DFT results

Within r2SCAN+rVV10, Cs3Ag3Sb2 [R-3m] is found to have an energy of formation of -0.42 eV per atom.
Sr2Cs3F7 [#139] was studied in HSE06, where its calculated least direct gap equals 7.99 eV.
Sr3AlO4F [I4/mcm] was studied in HSE06, where its calculated least direct gap equals 6.30 eV, its density equals 4.86 g/cm³ and its energy above competing phases equals 2 meV/atom.
Within r2SCAN, Nb2AsSe2 [#194] is found to have a calculated band gap of 0.00 eV.
calcium strontium orthosilicate [#14] was studied in r2SCAN+U, at the ground state's structure, where its estimated depth of Ce³⁺'s 5d level below the conduction band equals 0.92 eV.
ZrTe3O8 [#206] was studied in r2SCAN, where its volume equals 15.4 Å³ per atom. In experiments on it, the volume is 15.06 Å³/atom (293 K, diffraction).
Within r2SCAN, the (10-11) surface of Hf2TaAlC2 [P63/mmc] is found to have a surface energy of 2.24 J/m².
Heusler Ru2HfSn [Fm-3m] was studied in r2SCANh, where its energy of formation equals -0.81 eV per atom.